DFT results

Crystal & Symmetry & Method & Remark & Result & lab value \\
\hline
Bi2MnTe4 & R-3m & vdW-DF-cx & - & largest atomic moment 4.21 μB; magnetisation 0.00 T; lead of parallel spins over the best other order -19 meV per magnetic atom & ordered moment 4.04 μB (for Mn, 10 K, neutron powder diffraction) \\
Sr16V12O39 & P1 & r2SCAN+U & the magnetic order is undecided & largest atomic moment 1.31 μB; magnetisation 0.03 T; lead of parallel spins over the best other order -8 meV per magnetic atom & - \\
wolframite-type MnMoO4 & - & DFT-r2SCAN & - & largest atomic moment 3.96 μB; magnetisation 0.00 T; lead of parallel spins over the best other order -35 meV per magnetic atom & - \\
CsGdBeTe3 & Cmcm & DFT-r2SCAN & - & largest atomic moment 7.01 μB; magnetisation 0.00 T; lead of parallel spins over the best other order -3 meV per magnetic atom & - \\
Ca7FeRu16O48 & P-31m & DFT-r2SCAN & the magnetic order is undecided & largest atomic moment 3.78 μB; magnetisation 0.05 T; lead of parallel spins over the best other order -134 meV per magnetic atom & - \\
MgVO3 & Cmcm & r2SCAN+U & the magnetic order is undecided & largest atomic moment 0.72 μB; magnetisation 0.00 T; lead of parallel spins over the best other order 0.0 meV per magnetic atom & - \\
quadruple perovskite YCu3Fe4O12 & Im-3 & DFT-r2SCAN & - & largest atomic moment 3.35 μB; magnetisation 0.84 T; size of the spin polarisation at Fermi level 83 %; lead of parallel spins over the best other order 17 meV per magnetic atom & - \\
LuWO4 & P2/c & DFT-r2SCAN & - & largest atomic moment 0.35 μB; magnetisation 0.00 T; lead of parallel spins over the best other order -10 meV per magnetic atom & - \\
Zr3B4 & Immm & DFT-r2SCAN & the magnetic order is undecided & largest atomic moment 0.04 μB; magnetisation 0.03 T; size of the spin polarisation at Fermi level 29 %; lead of parallel spins over the best other order 0.5 meV per magnetic atom & - \\
K2MnV2O7 & P-421m & r2SCAN+U & - & largest atomic moment 4.01 μB; magnetisation 0.00 T; lead of parallel spins over the best other order -1 meV per magnetic atom & - \\
TbY2Ni & Pnma & DFT-r2SCAN & 4f moments left out & largest atomic moment 0.07 μB; magnetisation 0.08 T; size of the spin polarisation at Fermi level 3 %; lead of parallel spins over the best other order 5 meV per magnetic atom & - \\
Ni8Rh15VO32 & Cm & r2SCAN+U & the magnetic order is undecided & largest atomic moment 1.64 μB; magnetisation 0.11 T; lead of parallel spins over the best other order -7 meV per magnetic atom & - \\